compound, symmetry, case, method, remark, result, lab value
HfIn2SiO7, Cm, uniaxially strained by +0.8% along [001], GW (G₀W₀@HSE06), -, computed E_gap 5.23 eV, -
NiPt2Si, Fmmm, -, MS1, doubtful: it includes the strain energy of another functional's geometry, heat of formation -0.50 eV/atom, -
Co3Ga, Pm-3m, -, OFR2, -, total magnetic moment per atom 1.03 μ_B/atom, -
FeTiN, P4/nmm, ↑↓↑↓ spin order, HSE, -, total magnetic moment per atom 0.00 μ_B/atom, -
C16 CuAl2, -, (100) in-plane biaxial strain of -1.2%, SevenNet-0 (machine-learned potential), -, volume per atom 14.7 Å^3/atom, unstrained CuAl2 (I4/mcm): volume = 14.96 Å³/atom (diffraction)
Au5K7Sb4O16, P2, -, GGA-PBEsol, -, Au-site bond length averaged over the 2 nearest neighbours 2.066 Å, -
Sc4NbGa3, I4/mmm, -, MACE-MPA-0 (machine-learned potential), -, volume per atom 19.2 Å^3/atom, -
Al3GaInSb5, R3m, (0001) in-plane biaxial strain of -1.5%, HSE, -, volume per atom 29.7 Å^3/atom, -